PBEsol predicts that antiperovskite OPbSr<sub>3</sub> (remark: without LO-TO splitting) has a highest-frequency Γ mode without LO–TO splitting of 239 cm-1. PBEsol gives rhombohedral MgPb<sub>2</sub>Se<sub>5</sub>Sn<sub>2</sub> (R3m) (remark: without LO-TO splitting) a highest-frequency Γ mode without LO–TO splitting of 227 cm-1. MACE-MPA-0 (machine-learned potential) predicts that rhombohedral AsOYZn (R-3m) (remark: without LO-TO splitting) has a highest-frequency Γ mode without LO–TO splitting of 399 cm-1. HSE06 predicts that Cd5ZnSSe5 (R3) (remark: without LO-TO splitting) has a highest-frequency Γ mode without LO–TO splitting of 268 cm-1. PET-MAD-S 1.6 (machine-learned potential) gives CsIF6 (R-3) (remark: without LO-TO splitting) a highest-frequency Γ mode without LO–TO splitting of 569 cm-1. r²SCAN gives Ag2ZnPbO4 (I-4) (remark: without LO-TO splitting) a highest-frequency Γ mode without LO–TO splitting of 549 cm-1. PBEsol predicts that Au2AgPdIn2 (C2) (remark: doubtful: the cells may differ in a second way, such as a distortion that only some of them made, so their differences needn't come from the stated change; without LO-TO splitting) has a highest-frequency Γ mode without LO–TO splitting of 163 cm-1. CHGNet 0.3.0 (machine-learned potential) predicts that rhombohedral B<sub>3</sub>Mo (R-3m) (under biaxial strain of +2.4% in the (0001) plane) (remark: without LO-TO splitting) has a highest-frequency Γ mode without LO–TO splitting of 682 cm-1. rVV10 predicts that cinnabar-type HgO (under biaxial strain of +1.5% in the (11-20) plane) (remark: without LO-TO splitting) has a highest-frequency Γ mode without LO–TO splitting of 518 cm-1. r²SCAN predicts that rhombohedral InSe<sub>2</sub>Y (R-3m) (remark: without LO-TO splitting) has a highest-frequency Γ mode without LO–TO splitting of 201 cm-1. Measurements on Si0.5Ge0.5 (diamond-type random alloy, Fd-3m) find a highest zone-centre phonon of 490 cm⁻¹ (film, 300 K, Raman scattering). GFN1-xTB (tight binding) gives orthorhombic ordered Si<sub>0.5</sub>Ge<sub>0.5</sub> (Amm2) (remark: without LO-TO splitting) a highest-frequency Γ mode without LO–TO splitting of 430 cm-1. MACE-MPA-0+D3(BJ) (machine-learned potential) gives Al8P5Sb3 (Pm) (remark: without LO-TO splitting) a highest-frequency Γ mode without LO–TO splitting of 424 cm-1.